DFT results

compound  symmetry  system  theory  result  measured
CuPN2  I-42d  +0.75% uniaxial strain along [110]  GGA-PBEsol  lowest optical phonon at the zone centre (negative if imaginary) 114.9 cm⁻¹; mean lattice thermal conductivity at 300 K 14.71 W/(m K); lattice thermal conductivity across the c axis at 300 K 13.87 W/(m K); lattice thermal conductivity along the c axis at 300 K 16.39 W/(m K); mean lattice thermal conductivity at 300 K with a single isotope of each element 14.77 W/(m K)  -
In2Ga4AsP3Bi2  C2  -  HSE  volume 26 Å³/atom  -
ordered Ba₂Sb₀.₅P₀.₅  P4/mmm  using the Ba₄AsP cell parameters  r2SCAN+SOC  density of states within about 0.2 eV of the Fermi level 0.523 states/eV per atom  -
Sc2PbHfO6  R3  -  vdW-DF3-opt1  volume 13 Å³/atom  -
Ti₃Mo₂Pt  P4/mmm  -  EAM (force field)  bulk modulus 174 GPa  -
CsSbTe2  R3m  -  r2SCAN+D4  computed band gap 0.9 eV  -
magnesium boronitride (Mg₃BN₃)  P4/mmm  [001] axis strained uniaxially by -2.4%  GGA-PBEsol  lowest optical phonon at the zone centre (negative if imaginary) 144.2 cm⁻¹  -
AlRh  Cmmm  -  PBEsol+DMFT  largest lasting moment of a d shell in the paramagnet 0.057 μB; largest instantaneous moment of a d shell 1.121 μB; mass enhancement of the quasiparticles 1.070  -
LiMgN₃O₆  R3m  -  LDA  hole mass (harmonic mean over directions) 2.463 m_e  -
Ba2CaF6  Immm  -  r2SCAN+D3(BJ)-ATM  mean electron mass 0.53 m_e  -
MgLa₂GeO₆  R-3  pressurized to 20 GPa  WC  computed band gap 4.3 eV  -
RhNiAl₂  P4/mmm  -  optB86b-vdW  density of states within about 0.2 eV of the Fermi level 0.426 states/eV per atom; mean Fermi velocity 4.756 10⁵ m/s; Drude plasma energy (mean over directions) 5.235 eV; Drude plasma energy (in the basal plane) 5.283 eV; Drude plasma energy (along c) 5.137 eV; resistivity times mean free path, ρλ (mean over directions) 11.39 10⁻¹⁶ Ω m²  -
In₆P₅Sb  C222  using the In₆P₅As cell parameters  HSE  computed smallest direct gap 1.118 eV  In6P5Sb (alloy, F-43m): band gap = 1.03 eV (film, 10 K, fit to optical absorption spectrum)
Zr₄Rh₄Bi₃Sb  P-43m  -  vdW-DF3-opt1  volume 21 Å³/atom  -
TlHSe  P-1  -  rev-vdW-DF2  volume 27 Å³/atom  -
GaAuO₃  Cmmm  -  r²SCAN  energy of formation -1.1 eV/atom  -